First-principles data

[HSE] tetragonal Au2ZnGeTe4 (I-4, #82): volume per atom = 29.9 Å3/atom
[PET-OMat-S (machine-learned potential)] monoclinic Nb2TaVC2 (Cm, #8): volume per atom = 13.4 Å3/atom
[LDA] trigonal Cs2PbF6 (P-3m1, #164), pressure: 4.5 GPa: volume per atom = 16.2 Å3/atom
[r²SCAN+D3(BJ)-ATM] K2TeO4 (I-42m): volume per atom = 25.6 Å3/atom [experimental value: K2TeO4 (Pnma): volume = 18.52 Å³/atom (diffraction)]
[GGA-PBEsol] monoclinic Sc2InYN4 (C2/m, #12): volume per atom = 12.3 Å3/atom
[PET-MAD-S 1.6 (machine-learned potential)] Zr4HfRu (P4/mmm): volume per atom = 21.3 Å3/atom
[MACE-MPA-0 (machine-learned potential)] tetragonal BaGaSi (P4/nmm, #129): volume per atom = 27.5 Å3/atom
[BEEF-vdW] monoclinic CdZnSe2 (Cm, #8): volume per atom = 27.1 Å3/atom
[r²SCAN] trigonal Ca3LaAl8 (P3m1, #156): volume per atom = 21.6 Å3/atom
[GGA-PBEsol] monoclinic Cu2Al2SeS3 (C2, #5): volume per atom = 18.8 Å3/atom
[r²SCAN] hexagonal close-packed Mg: volume per atom = 22.6 Å3/atom [experimental value: volume = 23.24 Å³/atom (diffraction)]
[LDA] rhombohedral Cs2K2ZnBiP (R3m, #160): volume per atom = 39.4 Å3/atom
[r²SCAN] trigonal TaNb5S6 (P-31m, #162): volume per atom = 15.5 Å3/atom
[MACE-MPA-0 (machine-learned potential)] Mo3Rh2Ni (P-6m2): volume per atom = 14.3 Å3/atom
[mBEEF] A15 V3Pb (Pm-3n, #223): volume per atom = 15.5 Å3/atom [experimental value: volume = 15.04 Å³/atom (diffraction)]
[GGA-PBEsol] triclinic In3GaS4Te2 (P1, #1): volume per atom = 28.7 Å3/atom